Calculated properties

| compound | space group | case | theory | remark | result | experimental value |
|---|---|---|---|---|---|---|
| triclinic Bi17In6AsO36 | P1, no. 1 | - | r²SCANh | - | calculated E_g (with SOC) 2.94 eV; mass density 8.26 g cm⁻³ | - |
| cubic Ni3CrTe4 | P-43m, no. 215 | - | r2SCAN | - | max. atomic moment 2.72 μ_B; saturation magnetisation μ_0M_s 0.00 T; absolute DOS spin polarization at E_F 0.00 %; energy advantage of parallel spin alignment over the best alternative arrangement -11 meV per magnetic atom | - |
| monoclinic K4Be3O5 | C2/c, no. 15 | (10-1) face | r2SCAN | - | specific surface energy 0.44 J/m2 | - |
| rhombohedral TmBiPo3 | R3m, no. 160 | - | the RPA on parting layers (on PBEsol's orbitals, with r²SCAN+rVV10's spacing and relaxation) | - | exfoliation energy in the random phase approximation 25.5 meV/Å² | - |
| orthorhombic KBaAsO4 | Pnma, no. 62 | - | HSE06 | - | calculated minimum vertical gap between the valence and conduction bands 6.02 eV | - |
| monoclinic Zr4TiN4 | C2/m, no. 12 | - | r2SCAN | - | mass density 6.71 g cm⁻³; signed distance to the hull of all other phases (positive above) 79 meV atom⁻¹; cohesive energy of the solid 6.87 eV per atom; N(E_F) 0.48 per eV per atom | - |
| perovskite SmVO3 | - | (100) face | r²SCAN+U | with the NH3 split | NH3 adsorption energy at a metal or metalloid cation site -1.50 eV | - |
| tetragonal CsSn4O8 | I4/m, no. 87 | - | r2SCAN | - | net spin moment 0.00 Bohr magnetons per atom | - |
| grossular (Ca3Al2Si3O12) | - | - | DD-r²SCANH | - | calculated E_gap 8.98 eV | - |
| PtVO4 | Cmmm | - | HSE06 | - | ΔE_f -1.56 eV per atom | - |
| Ag2CdSiTe2S2 | C2 | - | G0W0 from r²SCAN (with r²SCAN's spin-orbit coupling added) | - | calculated ΔE_g (direct minus fundamental, SOC-corrected G0W0) 0.02 eV | - |
| orthorhombic Mg40Zn7GeN32 | Imm2, no. 44 | - | r2SCAN | - | ΔE_f -0.67 eV per atom | - |
| LiScSiO4 | Pnma | - | r2SCAN | - | ΔE_f -3.23 eV per atom | - |
| triclinic Pb16CrZr15O48 | P1, no. 1 | (010) face | r2SCAN | perhaps lowered by a distortion | specific surface energy 0.89 J/m2 | - |
| tetragonal Hg4TeSeS2 | I-42m, no. 121 | - | r²SCAN+rVV10 | - | mass density 7.79 g cm⁻³; signed distance to the hull of all other phases (positive above) 45 meV atom⁻¹; cohesive energy of the solid 1.97 eV per atom; N(E_F) 0.01 per eV per atom | - |
| cubic Mg27TeSe26 | Fm-3m, no. 225 | (210) face | r2SCAN | perhaps lowered by a distortion | specific surface energy 0.56 J/m2 | - |
| monoclinic AgBiBr4 | P2/m, no. 10 | - | r²SCAN+rVV10 | - | net spin moment 0.00 Bohr magnetons per atom | - |
| HfTiO4 | P21212 | (011) surface | r²SCAN+rVV10 | perhaps lowered by a distortion | specific surface energy 1.48 J/m2 | - |
| trigonal Mg2SeS | P3m1, no. 156 | - | r²SCAN+rVV10 | - | volume 24.2 Å³ per atom | - |
| orthorhombic PdSe2 | Pbca | - | r2SCAN | - | volume 23.1 Å³ per atom | volume 21.20 Å³/atom (diffraction) |
| rhombohedral LaOF | R-3m | - | vdW-DF3-opt2 | - | ΔE_f -4.04 eV per atom | formation enthalpy -1211 kJ/mol (powder, 298 K, oxide melt drop solution calorimetry) |
| triclinic Sr23NiNb4O32 | P1, no. 1 | - | r2SCAN | the magnetic order is undecided | max. atomic moment 0.41 μ_B; saturation magnetisation μ_0M_s 0.02 T; energy advantage of parallel spin alignment over the best alternative arrangement 0.0 meV per magnetic atom | - |
| orthorhombic LiNiSnO4 | Imma, no. 74 | (103) face | r2SCAN | may be polar | specific surface energy 1.29 J/m2 | - |
| tetragonal Ga2GeTe | I-42d, no. 122 | - | PBEsol | - | net spin moment 0.00 Bohr magnetons per atom | - |
| orthorhombic CuNi(CN)4 | Cmcm, no. 63 | (001) face | the study of adsorption in HSE06 (starting from r²SCAN+rVV10's structures) | - | HSE06 adsorption energy of CO -0.06 eV | - |
| triclinic AgIn8(PF6)7F6 | P1, no. 1 | - | r2SCAN | - | volume 16.1 Å³ per atom | - |
| Y2Ru | I4/mcm | (100) surface | r2SCAN | on (100), C next to Y, H to Ru and Y | r2SCAN E_act for surface dissociation of CH4 (gas-phase initial state) 0.827 eV; r²SCAN barrier height ΔE‡ for dissociating adsorbed CH4 0.90 eV; r2SCAN transition-state energy for CH4 dissociation 0.83 eV; r2SCAN energy of CH4 fragments coadsorbed on neighboring sites -0.44 eV | - |
| monoclinic ScHf3N4 | C2/m, no. 12 | (31-1) face | r2SCAN | - | E_vac − E_F 1.93 eV | - |
| TlInS2-III | - | - | HSE06+D3 | - | net spin moment 0.00 Bohr magnetons per atom | - |
| monoclinic YPt8P2 | C2/m, no. 12 | (001) face | r2SCAN | - | specific surface energy 1.16 J/m2 | - |
| AgMgGaTe3 | Cm | - | derived from HSE06, and from the study of doping limits (r²SCAN, against HSE06's band edges) | - | energy span from the hole-doping limit to the electron-doping limit 0.80 eV | - |
| orthorhombic Ti5As3 | Pnma, no. 62 | - | r2SCAN | - | modulus of rigidity (G) 59 GPa; E-modulus 157 GPa | - |